Computed values

compound; symmetry; case; method; remark; result; observed
HfTaAlC; #187; -; DFT-LDA; -; bulk modulus 184 GPa; -
InSbSe; #6; -; r2SCAN meta-GGA; -; bulk modulus 16 GPa; -
Ra3SnO4; #31; -; r2SCAN meta-GGA; -; formation energy of a surface O vacancy 4.09 eV; -
SrAg2Se2; #164; -; r2SCAN meta-GGA; -; "density 6.17 g/cc; E_compound − E_competing phases 1 meV per atom; cohesion energy 3.55 eV atom⁻¹"; -
Dy3Cu2Ga3; Cmcm; -; r2SCAN meta-GGA; -; formation energy per atom -0.6 eV atom⁻¹; -
Ba3SrTa2O9; P63/m; -; an estimate of Ce³⁺'s light (r2SCAN+U ΔSCF and a learned potential's force constants); -; "estimated Stokes shift for trivalent cerium 0.46 eV; est. emission FWHM per band (Ce³⁺ doublet, 300 K) 292 meV"; -
Ti2Sn3; #64; -; RPBE; +0.89 eV and +0.55 eV on other faces; RPBE adsorption energy of H relative to that of N 0.855 eV; -
LaNi2PtB; Imma; -; r2SCAN, with faces that a learned potential relaxed and DFT didn't; -; nanoparticle formation energy ΔEf at a size of 5 nm, using slab models relaxed only with a machine-learned interatomic potential -0.447 eV atom⁻¹; -
cuprous oxide; #224; -; r2SCAN meta-GGA; -; "density 6.21 g/cc; E_compound − E_competing phases 27 meV per atom; cohesion energy 4.03 eV atom⁻¹"; density = 6.14 g/cm³ (cuprite, from specific gravity), cohesive energy = 3.77 eV per atom (heats of formation)
Zn3TeSe2; #9; Bi substitutional on Te; the study of a defect (r2SCAN+rVV10, along one configuration coordinate); -; "defect luminescence FWHM at 300 K 0.30 eV; Huang-Rhys factor of the defect 14.5"; -
silver tungstate; #2; -; HSE06 hybrid DFT; -; "theoretical direct gap Eg^dir 3.07 eV; theoretical fundamental gap including spin–orbit effects 2.97 eV"; Ag2WO4 (Fd-3m): band gap = 3.21 eV (powder, diffuse reflectance)
ordered Mg0.4Cd0.6Te0.2S0.8; #119; Tl substitutional on Cd; the study of a defect (r2SCAN+rVV10, against HSE06's band edges, with one trapped carrier's self-interaction removed); -; "defect formation energy at mid-gap under the most favorable growth conditions 0.83 eV; E_form (lowest-energy defect site, midgap EF, growth conditions favouring the defect) 0.83 eV"; -
erbium tantalate; #13; -; r2SCAN meta-GGA; -; average volume per atom 12 Å3/atom; volume = 12.17 Å³/atom (diffraction)
Ra3Er2O5I2; #139; (0 0 1) surface; r2SCAN meta-GGA; 4f levels left out; "semilocal ionization energy 6.60 eV; electron affinity (semilocal DFT) 2.10 eV"; -
Li8YMg48Sc7O64; #139; -; r2SCAN meta-GGA; -; average volume per atom 9 Å3/atom; -
Ba2MnGe2OS6; P-421m; -; r2SCAN meta-GGA; -; net magnetization 0.0 μ_B/atom; -